Q: What does PET-OMat-S (machine-learned potential) give for Sr2AlAsO6 (Fm-3m) (+2% uniaxial strain along [111], other dimensions held)?
A: The energy relative to the unstrained cell is 4.826 meV/atom and the uniaxial stress, positive in tension is 6.806 GPa.

Q: What does PET-OMAD-S (machine-learned potential) give for TiCu2Sb (P4/mmm, No. 123)?
A: The shear modulus (Hill average) is 58.59 GPa, the Young's modulus (Hill average) is 151.3 GPa, the elastic constant C11 is 196.4 GPa, the elastic constant C12 is 102.2 GPa, the elastic constant C13 is 79.69 GPa and the elastic constant C33 is 178.0 GPa.

Q: What does DFT-r2SCAN give for Rb2SnAs2 (Ibam, No. 72)?
A: The volume is 36.9 Å³/atom.
When it is measured, the volume is 36.15 Å³/atom (diffraction).

Task: estimate the SOGGA result for ScSbS (P4/nmm, No. 129).
Answer: volume 21.4 Å³/atom

Task: estimate the DFT-r2SCAN result for Al2ZnGeN4 (I-4, No. 82) (remark: without LO-TO splitting).
Answer: top optical phonon 738 cm-1

Task: estimate the DFT-HSE06 result for Nb2Pd (Fmmm, No. 69) ((100) biaxial strain, ε_∥ = +1%, ε_⊥ = 0) (remark: doubtful: differences from other cells or methods may come from unequal k-meshes, smearings or other settings; without LO-TO splitting).
Answer: top optical phonon 224 cm-1

Task: estimate the r2SCAN+SOC result for Mg3Hf4Zr2 (P-1, No. 2) (pressurized to 4 GPa).
Answer: density of states within about 0.2 eV of the Fermi level 0.501 states/eV per atom

Task: estimate the MACE-MPA-0 (machine-learned potential) result for SrCr2C2 (I4/mmm, No. 139).
Answer: energy of formation -0.03 eV/atom

Task: estimate the DFT-PBEsol result for NaLuBi2O6 (R3, No. 146) (remark: without LO-TO splitting).
Answer: top optical phonon 527 cm-1

Task: estimate the DFT-HSE06 result for SrMgCu2Si2 (P-3m1, No. 164).
Answer: volume 18.5 Å³/atom

Q: What does optB88-vdW give for AgHg2GaSe4 (I-42m, No. 121) (remark: doubtful: it includes the strain energy of another functional's geometry)?
A: The energy of formation is -0.27 eV/atom.

Task: estimate the PBEsol+SOC result for CuMnAs (P4/nmm) (-3% biaxial strain in the (001) plane, other dimensions held) (remark: not the ground state).
Answer: density of states within about 0.2 eV of the Fermi level 0.705 states/eV per atom, largest spin moment on one atom 2.272 μB and largest orbital moment on one atom, in size 0.012 μB
In the lab, CuMnAs (tetragonal Cu2Sb type, P4/nmm) shows an ordered moment of 3.6 μB (film, for Mn, 300 K, neutron diffraction).